Simulation summary

LaBaNaCl6 in No. 143 by hybrid DFT (HSE06) → calculated direct band gap 6.154 eV
Zn3CdO4 in No. 160 by hybrid DFT (HSE06) → calculated direct band gap 1.637 eV; vs lab value: Zn3CdO4 (alloy, P63mc): band gap = 2.46 eV (film, near-band-edge luminescence)
InLi2I3 in No. 115, external pressure of 4 GPa by hybrid DFT (HSE06) → calculated direct band gap 3.561 eV
Ga2In3B2P7 in No. 160 by hybrid DFT (HSE06) → calculated direct band gap 0.540 eV, mh* (harmonic average over directions) 0.273 m0
Cs2H2FCl3 in No. 42, -2.4% axial strain in the [100] direction by M06-SX → calculated direct band gap 6.242 eV
NbAlO4 in No. 119 by DD-r2SCANH → calculated direct band gap 3.996 eV
Al4CdAs4S in No. 160, +0.5% isotropic strain within the (10-10) plane by hybrid DFT (HSE06) → calculated direct band gap 2.335 eV
CdPb6Se7 in No. 139, -1% isotropic strain within the (110) plane by DFT (PBEsol) → calculated direct band gap 0.241 eV
YO2 in No. 71 by SOGGA11-X → calculated direct band gap 7.307 eV
half-Heusler NbIrGe in F-43m, -3% uniaxial strain along [111] by rSCAN → calculated direct band gap 1.295 eV
Sb2S5 in Fdd2 by hybrid DFT (HSE06) → calculated direct band gap 3.019 eV
Sb2O2S in C2/c by DFT (PBEsol) → calculated direct band gap 0.999 eV
GaCu2ScO4 in No. 164 by hybrid DFT (HSE06) → calculated direct band gap 3.616 eV
WCaO4 in No. 13 by evGW0@PBEsol → calculated direct band gap 5.954 eV
CdMgS2 in No. 115, -1.2% isotropic strain within the (001) plane by BLYP → calculated direct band gap 1.914 eV
Ba2HfS4 in I4/mmm, -0.75% biaxial strain in the (001) plane by hybrid DFT (HSE06) → calculated direct band gap 1.517 eV